{"compound": "InNbO4", "space_group": "Cmmm", "method": "MACE-MPA-0 (machine-learned potential)", "frequency of the lowest Γ-point optical mode (negative values denote imaginary frequencies) [cm⁻¹]": -132.0}
{"compound": "Lu2PdGa8", "space_group": "P4/mmm", "method": "DFT (r2SCAN)", "cell volume per atom [Å^3/atom]": 17.9}
{"compound": "InB3N4", "space_group": "No. 187", "method": "DFT-LDA", "E_form [eV per atom]": 0.42}
{"compound": "B1 potassium fluoride", "method": "r²SCAN+D3(BJ)-ATM", "cell volume per atom [Å^3/atom]": 18.5, "experiment": "volume 19.11 Å³/atom (diffraction)"}
{"compound": "Sn3GeO4", "space_group": "No. 4", "method": "rev-vdW-DF2", "remark": "doubtful", "direction-averaged hole mass mh (harmonic mean) [m_e]": 1.167}
{"compound": "Ti2SSe3", "space_group": "No. 156", "method": "rev-vdW-DF2", "remark": "doubtful: it includes the strain energy of another functional's geometry", "E_form [eV per atom]": -1.10}
{"compound": "barium sulphide", "space_group": "No. 194", "system": "+2.4% uniaxial deformation along [1-100]", "method": "PET-OMat-S (machine-learned potential)", "frequency of the lowest Γ-point optical mode (negative values denote imaginary frequencies) [cm⁻¹]": 40.18}
{"compound": "Si2GeSn", "space_group": "No. 187", "system": "biaxial ε∥ = +1.2%, (0001) plane", "method": "DFT (PBEsol)", "cell volume per atom [Å^3/atom]": 24.4}
{"compound": "tetragonal zirconium oxide", "system": "+1% uniaxial deformation along [001]", "method": "HSE06@PBE", "calculated VBM–CBM gap [eV]": 6.14, "experiment": "unstrained ZrO2 (tetragonal, P42/nmc): band gap 5.8 eV"}
{"compound": "TiMo3S6Se2", "system": "sheet, +3% biaxial strain in its plane", "method": "DFT (PBE)", "energy relative to the unstrained structure [meV/atom]": 20.42, "average in-plane stress σ2D (+ tensile, − compressive) [N/m]": 3.502}
{"compound": "Ca2Mg4PBi3", "space_group": "No. 156", "method": "hybrid DFT (HSE06)", "calculated VBM–CBM gap [eV]": 1.05}
{"compound": "trigonal elemental selenium", "method": "PBE+D3(BJ)", "remark": "doubtful: it relaxed to a cell whose proportions differ from the given one's by over 8%", "direction-averaged hole mass mh (harmonic mean) [m_e]": 0.234, "experiment": "hole mass 1.4 m_e (trigonal, density-of-states)"}